1. spinel CdCr2O4 in Fd-3m: DFT-LDA (remark: of the electrons alone, at long wavelengths) refractive index 2.65, birefringence 0.000
2. wurtzite ZnO in No. 186, on the r2SCAN structure: r²SCAN with independent particles and HSE06's gap, at 589 nm refractive index 2.05, birefringence 0.00421 [experiment: refractive index 2.01 (approximate), size of the birefringence 0.016 (zincite, at 589 nm, uniaxial positive)]
3. rock salt AgCl in No. 225: r²SCAN+D3 (remark: of the electrons alone, at long wavelengths) refractive index 2.14, birefringence 0.000 [experiment: refractive index 2 (rounded)]
4. Ba1 O11 Ti5 in No. 14: PBE+D3 (remark: of the electrons alone, at long wavelengths) refractive index 2.43, birefringence 0.0750
5. α-KNO₃: RPBE (remark: of the electrons alone, at long wavelengths) refractive index 1.39, birefringence 0.155 [experiment: refractive index 1.44 (orthorhombic nitre, at 589 nm, mean refractive index), size of the birefringence 0.17 (orthorhombic nitre, at 589 nm)]
6. orthoferrite TbFeO₃: B3LYP (remark: of the electrons alone, at long wavelengths) refractive index 2.31, birefringence 0.0550
7. orthorhombic GeS in No. 62: revPBE (remark: it relaxed far from the starting structure; of the electrons alone, at long wavelengths) refractive index 2.18, birefringence 0.921 [experiment: refractive index 3.48 (at 589 nm)]
8. calciotantite (CaTa₄O₁₁): HSEsol (remark: of the electrons alone, at long wavelengths) refractive index 2.10, birefringence 0.0615
9. rock salt LiF: r2SCAN meta-GGA (remark: of the electrons alone, at long wavelengths) refractive index 1.41, birefringence 0.000 [experiment: refractive index 1.392 (single crystal, visible)]
10. NdPO4 in P21/c: DFT (PBEsol) (remark: of the electrons alone, at long wavelengths) refractive index 1.89, birefringence 0.0794 [experiment: refractive index 1.86 (monazite, at 589 nm, greatest principal value, natural mineral)]
11. hexagonal perovskite Ba₅Ta₄O₁₅: revPBE+D3 (remark: of the electrons alone, at long wavelengths) refractive index 2.17, birefringence 0.119
12. spinel ZnGa2O4 in Fd-3m: DFT-LDA (remark: of the electrons alone, at long wavelengths) refractive index 2.04, birefringence 0.000 [experiment: refractive index 1.948 (spinel, single crystal, at 600 nm, ellipsometry)]
13. perovskite RbMnF₃ in No. 221, on the r2SCAN structure: HSE06 hybrid DFT (remark: on the structure from r²SCAN, of the electrons alone, at long wavelengths) refractive index 1.50, birefringence 0.000 [experiment: refractive index 1.478 (at 589 nm)]
14. Cd1 Sb1 in No. 61, on the r2SCAN+rVV10 structure: r2SCAN meta-GGA (remark: of the electrons alone, at long wavelengths) refractive index 4.51, birefringence 0.216 [experiment: refractive index 4.7 (single crystal, along a, polarised mid-infrared interference fringes)]
15. Ga2 Mg1 S4 in No. 15: r²SCAN0 (remark: of the electrons alone, at long wavelengths) refractive index 2.19, birefringence 0.0715
16. zinc blende CuCl: revPBE (remark: of the electrons alone, at long wavelengths) refractive index 2.23, birefringence 0.000 [experiment: refractive index 2 (at 600 nm, 298 K)]
17. columbite-type CaNb₂O₆, on the r2SCAN structure: r²SCAN with independent particles and HSE06's gap, at long wavelengths refractive index 2.10, birefringence 0.0687 [experiment: refractive index 2.18 (fersmite, single crystal, greatest principal value)]
18. chalcopyrite AgGaSe₂, on the r2SCAN structure: r²SCAN with independent particles and HSE06's gap (remark: at long wavelengths) refractive index 2.68, birefringence 0.0383 [experiment: refractive index 2.57 (chalcopyrite), size of the birefringence 0.033 (single crystal, negative uniaxial)]
19. CuB2O4 in I-42d, on the r2SCAN structure: HSE06 hybrid DFT (remark: on the structure from r²SCAN, of the electrons alone, at long wavelengths) refractive index 1.77, birefringence 0.0235 [experiment: refractive index 1.75 (at 589 nm), size of the birefringence 0.0031 (at 800 nm, 293 K, static birefringence at the 1.55 eV probe energy)]
20. lime (CaO), on the r2SCAN structure: r²SCAN with independent particles and G0W0's gap, at long wavelengths refractive index 1.76, birefringence 0.000 [experiment: refractive index 1.837 (cubic, 293 K)]
21. rock salt RbCl in No. 225: revPBE+D3 (remark: of the electrons alone, at long wavelengths) refractive index 1.50, birefringence 0.000 [experiment: refractive index 1.4936 (cubic, at 589 nm)]
22. 8H hexagonal perovskite LiBa₄Ta₃O₁₂: DFT (PBE) (remark: of the electrons alone, at long wavelengths) refractive index 2.15, birefringence 0.0702
23. Y₃Al₅O₁₂ garnet, on the r2SCAN structure: r²SCAN with independent particles and r²SCAN's gap, at long wavelengths refractive index 1.85, birefringence 0.000 [experiment: refractive index 1.83 (garnet, single crystal, at 589 nm, synthetic crystal)]
24. Ba1 Nd2 O10 Ti3 in No. 11: PBE0 (remark: it relaxed far from the starting structure; of the electrons alone, at long wavelengths) refractive index 2.11, birefringence 0.0563
25. zinc blende ZnSe in No. 216, on the r2SCAN+D4 structure: r2SCAN meta-GGA (remark: of the electrons alone, at long wavelengths) refractive index 2.53, birefringence 0.000 [experiment: refractive index 2.4 (at 2500 nm)]
26. fluorite CaF₂: r²SCAN0 (remark: of the electrons alone, at long wavelengths) refractive index 1.44, birefringence 0.000 [experiment: refractive index 1.41 (fluorite, infrared window); CaF2 (Fm-3m): size of the birefringence 0.0025 (evaporated film, from columnar microstructure, optic axis normal to film)]
27. tellurantimony (Sb₂Te₃): r2SCAN meta-GGA (remark: of the electrons alone, at long wavelengths) refractive index 5.52, birefringence 1.92 [experiment: refractive index 9 (trigonal)]
28. beryl (Be₃Al₂Si₆O₁₈): r2SCAN meta-GGA (remark: of the electrons alone, at long wavelengths) refractive index 1.55 [experiment: refractive index 1.56 (beryl, mean of principal indices)]
29. K2 Mo3 O10 in No. 15, on the r2SCAN+D4 structure: r2SCAN meta-GGA (remark: of the electrons alone, at long wavelengths) refractive index 1.79, birefringence 0.0878
30. Bi12GeO20 in I23: r²SCAN0 (remark: of the electrons alone, at long wavelengths) refractive index 2.25, birefringence 0.000 [experiment: refractive index 2.6 (single crystal, at 633 nm)]
31. zinc blende GaSb in No. 216, on the r2SCAN+D4 structure: r2SCAN meta-GGA (remark: of the electrons alone, at long wavelengths) refractive index 3.90, birefringence 0.000 [experiment: refractive index 3.92 (at the band gap energy)]
32. B1 LiH: DFT (PBE) (remark: of the electrons alone, at long wavelengths) refractive index 2.09, birefringence 0.000 [experiment: refractive index 1.9847 (at 589.2 nm, 298 K, prism refraction)]